Computed values

Compound & Symmetry & Theory & Volume [Å³ per atom] & experiment \\
\hline
BaDy$_{2}$CuO$_{5}$ & Pnma & r²SCAN & 13.6 & volume = 13.81 Å³/atom (diffraction) \\
Rh4Pt4Sb & I4/mmm & r²SCAN & 15.0 & - \\
InTiIrO6 & P42nm & r²SCAN & 11.3 & - \\
ZnGa$_{5}$Al$_{6}$ & C2/m & r²SCAN & 16.3 & - \\
Ba₂Mn₂PuN₆ & R3̄m & r²SCAN & 16.0 & - \\
YScAuIn & F$\bar{4}$3m & r²SCAN & 23.0 & - \\
Ti$_{4}$GaSiN$_{2}$ & P$\bar{6}$m2 & r²SCAN & 12.6 & - \\
Pd$_{21}$Ge$_{8}$ & I4$_{1}$/a & r²SCAN & 15.0 & - \\